Computed values

Formula  Symmetry  Method  Volume [Å³ per atom]  expt.
trirutile iron(II) tantalate  -  r²SCAN+U  12  volume = 11.52 Å³/atom (diffraction)
BeMgTe<sub>2</sub>  Pmc2<sub>1</sub>  r²SCAN+rVV10  28  -
O<sub>47</sub>SSb<sub>16</sub>W<sub>8</sub>  P1  r²SCANh  15  -
Au<sub>2</sub>BiSbSr  P2<sub>1</sub>/m  r²SCAN+rVV10  26  -
BiO<sub>40</sub>ReTa<sub>7</sub>V<sub>7</sub>  P1  r²SCANh  16  -
PrNiAs2  P4/nmm  DFT-PBEsol  19  -
NbO<sub>5</sub>Ta  Pnma  DFT-r2SCAN  14  -
HfSc  P-6m2  DFT-r2SCAN  23  -
CaGe<sub>2</sub>S<sub>2</sub>  P-3m1  DFT-r2SCAN  24  -
rock-salt CdS  Fm-3m  r²SCAN+rVV10  20  CdS (F-43m): volume = 24.81 Å³/atom (diffraction)
Si(CN2)2  P-4n2  DFT-r2SCAN  17  -
Mg<sub>8</sub>N<sub>12</sub>NbSb<sub>3</sub>  P2  DFT-r2SCAN  11  -
La<sub>2</sub>NO  P4/mmm  DFT-r2SCAN  18  -
MgTe  P4/nmm  r²SCAN+rVV10  31  MgTe (P63mc): volume = 33.00 Å³/atom (diffraction)
CaTh(PO4)2  P21  DFT-r2SCAN  12  -
Ag<sub>4</sub>F<sub>5</sub>MoNb<sub>5</sub>O<sub>15</sub>  P1  r²SCAN+rVV10  12  -